Simulation summary

formula	space group	system	method	atomic volume [A^3/atom]	measured
PdPtGeSi	#6	[001] axis strained uniaxially by -1.2%	MACE-MPA-0 (machine-learned potential)	15.7	-
Bi$_4$SbO$_4$I	#12	-	SevenNet-0 (machine-learned potential)	21.9	-
LaYCu$_2$Sb$_4$	#99	-	DFT (r2SCAN)	24.0	-
CuAu-ordered AlGaAs2	P-4m2	+3% biaxial strain in the (110) plane	PBE+D3	24.0	-
KAuS	#63	-	DFT (PBEsol)	26.9	volume = 26.89 Å³/atom (diffraction)
PtAgCu2	C2/m	-	EAM (force field)	13.7	-
Fe$_3$Ag	#221	-	DFT (PBEsol)	12.6	-
cubic PbHfO3	Pm-3m	started as Pm-3m	SevenNet-0 (machine-learned potential)	14.4	PbHfO3 (Pbam): volume = 13.97 Å³/atom (diffraction)
ordered ZnS$_{0.2}$Te$_{0.8}$	#160	-	DFT (LDA)	26.0	-
NaH6TeO6F	R3	-1.6% uniaxial strain along [0001]	DFT (PBE)	9.7	-
A15 Mo$_3$Pt	-	-	EAM (force field)	16.0	volume = 15.50 Å³/atom (diffraction)
GaSn3	Fm-3m	at 1.5 GPa	DFT (PBEsol)	24.0	-
ZrS$_2$	#137	-	DFT (PBEsol)	20.0	-
WZ InP	-	-1% biaxial strain parallel to (11-20)	GFN1-xTB (tight binding)	26.4	unstrained InP (F-43m): volume = 25.41 Å³/atom (diffraction)
SrHgO$_2$	#62	-	DFT (PBE)	16.4	SrHgO2 (P3221): volume = 20.14 Å³/atom (diffraction)
D03 Fe$_3$Ga	-	-	DFT (PBE)	11.9	Fe3Ga (Pm-3m): volume = 12.45 Å³/atom (diffraction)